First-principles data

## InNaTe₂ (space group I4/mcm, no. 140)
r²SCAN+rVV10 with independent particles and G0W0's gap, where absorption reaches 1 per μm results
remark: by direct transitions alone, 1.00 eV above the indirect gap
photon energy at which the absorption coefficient reaches 1 μm⁻¹: 2.69 eV

## Na2TeO3 (space group P21/c)
r²SCAN+rVV10, averaged at 300 K results
average hole effective mass: 1.16 m0

## BrIMg (space group R3m, no. 160)
hybrid DFT (HSE06) results
theoretical energy gap: 4.22 eV

## Al₁₆Cu₉ (space group Fm3̄m, no. 225)
r²SCAN, for the best-conducting or the mean polarisation results
lowest plasmon energy ħω_p (highest-conductivity or averaged polarization): 1.78 eV

## lithium perrhenate (space group I4₁/a, no. 88)
DFT (r2SCAN) results
theoretical density: 5.55 g/cm3
E_hull (compound itself excluded from the hull): 69 meV/atom
cohesive energy (E_coh): 5.34 eV per atom
measured: LiReO4 (P-1): density = 4.81 g/cm³

## cadmium chloride (space group R3̄m, no. 166)
r²SCAN+D4 results
theoretical energy gap: 4.17 eV
measured: band gap = 6.4 eV (single crystal, near-normal-incidence reflectance)

## BaHfO₆Pb₂ (space group R3, no. 146)
a calculation of effective masses (r²SCAN on HSE06's structure, without spin-orbit coupling) results
minimum eigenvalue of the hole effective-mass tensor: 1.83 m0
effective hole mass m_h* along the direction of largest mass: 6.33 m0
separation ΔE between the top valence band and the next lower band at the hole band edge: 0.59 eV
smallest r2SCAN-calculated vertical energy difference between the electron band and the next band near the CB edge: 2.02 eV
minimum splitting between the top two valence bands near the VBM: 0.25 eV

## InK₂Li₃O₄ (space group P1̄, no. 2), temperature: 300, mass of: In, mass: 204.4
Boltzmann equation in r²SCAN, with In's mass set to 204.4 results
Tr(κ_ph)/3 at T = 300 K from the phonon Boltzmann equation at the r2SCAN level, with one atomic species assigned a different mass: 1.62 W m-1 K-1
lattice thermal conductivity along the most conductive direction at 300 K (BTE, r2SCAN, atomic mass of one element changed): 1.99 W m-1 K-1
smallest principal component of the lattice thermal conductivity tensor at 300 K from the Boltzmann transport equation with r²SCAN and a modified mass for one element: 1.17 W m-1 K-1
κ_lat anisotropy ratio (max/min) at 300 K from the r2SCAN phonon BTE with mass substitution on a single element: 1.70
mean phonon thermal conductivity of the isotopically pure crystal at 300 K from the Boltzmann transport equation in r2SCAN, with the mass of one element altered: 1.63 W m-1 K-1
average phonon linewidth-to-frequency ratio at 300 K from the r2SCAN Boltzmann transport equation with the mass of one element modified: 5.1 %